rhombohedral Nb2GaP [R-3m] by HSE12 => electronic density of states near the Fermi level (within about 0.2 eV) 0.446 states/eV per atom, mean Fermi velocity ⟨v_F⟩ 5.340 10⁵ m/s
orthorhombic Mn2OsSi [Pmmm], on the lattice of Mn2FeSi by PBEsol+DMFT => largest screened d-shell local moment in the paramagnetic phase 2.240 μB, max. d-shell μ_inst 2.688 μB
InGaZnO4 [R3m] by evGW0@PBEsol => calculated band gap 3.26 eV [experiment: InGaZnO4 (R-3m): band gap = 3.27 eV (powder, optical gap)]
rhombohedral K4ZnSb2 [R-3m] by rMGGAC => calculated minimum direct band gap 1.866 eV
tetragonal MgCdSi2P4 [I-4], -2.4% biaxial strain in the (001) plane by r2SCAN => lowest ω_opt(Γ) (< 0 if imaginary) 89.33 cm-1
Ga4N3Sb [P3m1] by r2SCAN => lowest ω_opt(Γ) (< 0 if imaginary) 39.58 cm-1
Mo6SnPt [Pm-3] by HSE12s (remark: doubtful: it includes the strain energy of another functional's geometry) => alloy formation enthalpy from the Pm-3n parent compounds Mo3Sn and Mo3Pt -14.01 meV/atom
cubic Cs2NaRhF6 [Fm-3m] by r2SCAN => average volume per atom 16.6 Å³/atom
cubic MnCo2Pb [Fm-3m] by PBEsol => magnetization M 1.27 μB/atom
trigonal Co2Sn3 [P-3m1] by HSE06 => bulk modulus 125 GPa
CaMgSb [I4/mmm] by TM => formation energy per atom -0.77 eV per atom
rhombohedral SrSnS2 [R-3m] by PBEsol => average volume per atom 25.6 Å³/atom
tetragonal WPtAg [P4/nmm], +2.4% biaxial strain in the (001) plane by EAM (force field) => average volume per atom 16.4 Å³/atom
VPtGa [F-43m] by RPA@r2SCAN => formation energy per atom -0.49 eV per atom
hexagonal ZrPdAl [P6_3/mmc] by PET-OMat-S (machine-learned potential) => average volume per atom 17.9 Å³/atom
SrMg6InGa [P4mm] by PBEsol+D3(BJ) => average volume per atom 23.1 Å³/atom
trigonal Mg2HgZn3Te6 [P3m1] by PET-OMat-S (machine-learned potential) => formation energy per atom -0.54 eV per atom
tetragonal Ta2Pd [I4/mmm] by PBEsol => formation energy per atom -0.24 eV per atom
tetragonal K2GaH5 [P4/mmm], on the lattice of K2AlH5 by r2SCAN => lowest ω_opt(Γ) (< 0 if imaginary) 93.95 cm-1
Ga3AlPSb3 [Cm], +2% biaxial strain in the (010) plane by r2SCAN => longest Ga bond length in the first coordination shell 2.741 Å, (010) out-of-plane strain -0.985 %
trigonal Co2AlGe2 [P-3m1], +2% biaxial strain in the (0001) plane by HSE06 => average volume per atom 13.4 Å³/atom
trigonal Sn2TeSe6 [P-31m] by HSE06+D3(BJ) => elastic stiffness c33 39.15 GPa, elastic stiffness c44 14.39 GPa, maximum phonon frequency at Γ (simulation cell) 256.8 cm-1, polycrystalline Poisson's ratio ν (Hill average) 0.269
tetragonal B2PN [P-4m2] by GFN1-xTB (tight binding) => average volume per atom 8.9 Å³/atom
L12 Fe3Pt by r2SCAN (remark: without LO-TO splitting) => top zone-centre optical mode 276 cm-1